DFT results

1. Mg2GeSn3O6 (space group Cm), fixed Mg2CdSn3O6 cell: GGA-PBEsol theoretical smallest direct gap 1.278 eV
2. wolframite-type magnesium tungsten oxide, -1.5% [010] uniaxial strain, lateral dimensions fixed: GGA-PBEsol theoretical smallest direct gap 3.491 eV [experiment: unstrained MgWO4 (wolframite, monoclinic, P2/c): band gap = 4.06 eV]
3. h-tungstic oxide (space group P6/mmm), +2% biaxial (11-20) strain at constant perpendicular cell length: DD-RSH-CAM theoretical smallest direct gap 2.602 eV [experiment: unstrained WO3 (P21/c): smallest direct gap = 3.5 eV (direct optical gap, photoelectrochemical)]
4. GaAlSTeSe (space group P1): B3PW91 theoretical smallest direct gap 3.172 eV, median energy of the optical transitions 6.403 eV
5. K2GeI4 (space group I4/mmm): r2SCAN meta-GGA theoretical smallest direct gap 1.010 eV
6. Mg2YBiO6 (space group R3): TASK theoretical smallest direct gap 3.335 eV
7. Mg4SSe2Te (space group C222), uniaxial strain ε = -1.6% along [001]: HSE12s theoretical smallest direct gap 3.260 eV
8. Mg3CdO4 (space group R-3m): BEEF-vdW theoretical smallest direct gap 2.436 eV
9. C6HBr2N3O6 (space group C2): HSE06+D3 theoretical smallest direct gap 3.730 eV
10. PtS2 (platinum(IV) sulfide) (space group P-3m1), fixed NiS2 cell: M06-SX (remark: doubtful) theoretical smallest direct gap 1.441 eV
11. Ba3ZrTi2O9 (space group Pmm2), +3% biaxial strain in the (010) plane: HSE06 hybrid DFT theoretical smallest direct gap 4.090 eV
12. C2H6Zn (space group P21/c), at 6 GPa: HSE06+D3 theoretical smallest direct gap 5.643 eV
13. wurtz-stannite AgCd2GaS4, -3% (001) biaxial strain: HSE06 hybrid DFT theoretical smallest direct gap 2.171 eV [experiment: unstrained AgCd2GaS4 (Pmn21): band gap = 2.15 eV (300 K)]
14. AgAuN2O6 (space group P2), at 8 GPa: HSE06 hybrid DFT theoretical smallest direct gap 2.144 eV
15. Ag3NbSeTe3 (space group R3m): DD-RSH-CAM theoretical smallest direct gap 2.325 eV
16. CsPbGeO3F (space group P-6m2): HSE06 hybrid DFT theoretical smallest direct gap 4.427 eV
17. rock-salt yttrium mononitride (space group Fm-3m): TM theoretical smallest direct gap 0.616 eV [experiment: smallest direct gap = 1.45 eV (powder, optical absorption edge)]
18. MgAl2TiO6 (space group P-3m1), fixed MgAl2ZrO6 cell: HSEsol theoretical smallest direct gap 1.396 eV
19. antifluorite Mg2Ge (space group Fm-3m), -1% biaxial strain in the (111) plane: HSE06 hybrid DFT theoretical smallest direct gap 1.712 eV, energy relative to the unstrained cell 1.778 meV/atom, mean in-plane stress, positive in tension -1.972 GPa [experiment: unstrained Mg2Ge (antifluorite, Fm-3m): smallest direct gap = 1.64 eV (E0 transition at k = 0, tentative assignment, electroreflectance)]
20. KBaP (space group F-43m): HSE06 hybrid DFT theoretical smallest direct gap 2.033 eV, median energy of the optical transitions 4.458 eV
21. C2H5F6N2Sb (space group P21/c): PBE0 theoretical smallest direct gap 7.706 eV
22. stannite Cu2ZnSiTe4, +2.4% biaxial (001) strain at constant perpendicular cell length: M06-HF theoretical smallest direct gap 5.843 eV [experiment: unstrained Cu2ZnSiTe4 (tetragonal, I-42m): band gap = 1.47 eV]
23. ZnHg2SSe2 (space group Cmc21): HSE06 hybrid DFT theoretical smallest direct gap 0.829 eV, hole mass (harmonic mean over directions) 0.179 m_e
24. HfPtS4 (space group P-3m1): DFT-LDA theoretical smallest direct gap 1.140 eV